First-principles data

crystal; space group; case; functional; result; experiment
ZrSeS; No. 156; -; G0W0@r2SCAN, before the exciton; one-shot GW bandgap before subtracting the exciton binding energy 1.57 eV; -
Sr2V2O5; P4/mmm; -; r²SCAN; magnetic moment per atom 0.00 μ_B/atom; -
Na₃LaAl₂P₄; No. 8; -; r²SCAN; atomic volume 22.7 Å³/atom; -
KBaMn4As4; P4/mmm; -; r²SCAN; atomic volume 23.1 Å³/atom; -
FeBe5; F-43m; no spin; PBE; "shear modulus G 108 GPa; elastic modulus 261 GPa"; -
vacancy-ordered double perovskite Rb2HfBr6; Fm-3m; gap: HSE06, wavelength: 589, thickness: 500; r2SCAN+rVV10 with independent particles and HSE06's gap, at long wavelengths; "zero-frequency IPA refractive index n(0) 1.88; zero-frequency birefringence at the independent-particle level 0.000"; -
barium magnesium carbonate; No. 160; -; r²SCAN; E_f -2.28 eV atom⁻¹; BaMg(CO3)2 (R-3c): formation enthalpy -2351 kJ/mol (298.15 K, temperature dependence of the solubility product)
MgFeCrO₄; No. 91; transition: Curie; r2SCAN linear response, Monte Carlo; TC from linear-response Jij 391 K; "MgFeCrO4 (spinel, Fd-3m): Curie temperature 323 K (approximate; very weakly magnetic at room temperature)"
MgTi2B6; P6/mmm; -; PBE; atomic volume 8.9 Å³/atom; -
cobalt(II) titanate; No. 161; transition: Néel; r2SCAN+U fit to orders, mean field; mean-field Néel temperature T_N from energy mapping 40 K; -
iron(III) bromide; No. 167; -; r2SCAN with spin-orbit coupling in second variation; orbital magnetic moment of the most magnetic atom (r2SCAN) 0.063 μB; -
Fe₂RhPt₄Cu; No. 99; -; r²SCAN; E_f -0.23 eV atom⁻¹; -